First-principles data

| Formula | Space group | Case | Method | Remark | Result | measured |
|---|---|---|---|---|---|---|
| BeMg2Zn2Te5 | R3m | -1.2% uniaxial strain along [1-100] | r²SCAN | - | volume per atom 29 Å3/atom | - |
| HfZr3P2 | I4mm | - | r²SCAN | - | volume per atom 18 Å3/atom | - |
| rhombohedral ZrSn₂S₆ | R3̄ | at the lattice parameters of ZrSn₂Se₆ | sX-LDA | - | calculated E_gap 0.9 eV | - |
| hexagonal SrCuGe | P6̄m2 | - | HISS | - | calculated E_gap 0.0 eV | - |
| Nb2BP | P63/mmc | - | HISS | without LO-TO splitting | highest-frequency Γ mode without LO–TO splitting 651 1/cm | - |
| tetragonal In₆AlN₇ | I4̄m2 | - | PET-MAD-S 1.6 (machine-learned potential) | - | frequency of the lowest Γ-point optical mode (negative values denote imaginary frequencies) 64.25 1/cm; average lattice thermal conductivity at room temperature 58.26 W/(m·K); phonon thermal conductivity perpendicular to the c-axis at room temperature 68.89 W/(m·K); isotopically pure lattice thermal conductivity κ_pure at room temperature, averaged over x, y and z 58.67 W/(m·K) | - |
| InVO2 | R-3m | +1.5% shear strain between [0001] and [1-100] | optB88-vdW+U | - | net magnetic moment μ 0.5 μB per atom | - |
| tetragonal SnGe₂SiSe₈ | P4̄ | - | GGA-PBEsol | - | B_0 18 GPa | - |
| ScPo | P63/mmc | - | SCAN | - | volume per atom 28 Å3/atom | volume = 26.50 Å³/atom (diffraction) |
| orthorhombic Mn₃CoB₂ | Fmm2 | - | r²SCAN | - | net magnetic moment μ 1.3 μB per atom | - |
| LaIrSiP | P4/nmm | - | OFR2 | doubtful: the cell isn't fully relaxed | formation energy per atom -1.2 eV per atom | - |
| orthorhombic Sc₂AlP | Cmcm | - | mBEEF | - | near-Fermi-level density of states (DOS, window half-width ≈ 0.2 eV) 0.363 states/eV per atom | - |
| Ba2IrZnN | P4/mmm | +2% uniaxial strain along [110] | HSE | without LO-TO splitting | highest-frequency Γ mode without LO–TO splitting 798 1/cm | - |
| orthorhombic BiPO₄ | Cmcm | - | DD-r2SCANH | - | calculated E_gap 6.4 eV | BiPO4 (phase not stated): band gap = 3.85 eV |
| tetragonal TaNbW₃ | I4mm | - | SevenNet-l3i5 (machine-learned potential) | - | arithmetic mean of the Voigt and Reuss shear moduli 66.33 GPa; E_VRH 183.6 GPa; C11 342.9 GPa; C12 222.1 GPa; C13 222.8 GPa; C33 351.9 GPa | - |
| InAlZn2 | P4/mmm | - | BEEF-vdW | - | volume per atom 19 Å3/atom | - |
| cubic MnNb | Pm3̄m | - | LDA | - | volume per atom 14 Å3/atom | - |
| orthorhombic MoPt₅ | Cmmm | - | SevenNet-0 (machine-learned potential) | - | formation energy per atom -0.2 eV per atom | - |
| rhombohedral K₃RbCdAs₂ | R3m | - | PBEsol0 | - | calculated minimum direct band gap 1.878 eV | - |
| BP | P-6m2 | -1% uniaxial strain along [1-100] | HISS | - | calculated minimum direct band gap 1.457 eV | BP (F-43m): smallest direct gap = 4.25 eV (film, photo- and electroreflectance) |
| monoclinic GaSeBr | P2₁/m | - | r2SCAN+D3(BJ) | - | electron band mass 0.36 m_0 | - |
| Au2AgAl | R-3m | - | GGA-PBEsol | - | B_0 127 GPa | - |
| tetragonal PdNiSn₄ | P4/mmm | under an applied pressure of 4 GPa | PET-OMat-S (machine-learned potential) | - | frequency of the lowest Γ-point optical mode (negative values denote imaginary frequencies) 63.87 1/cm | - |
| trigonal HfTi₃Al₂ | P3̄m1 | - | r²SCAN | - | formation energy per atom -0.4 eV per atom | - |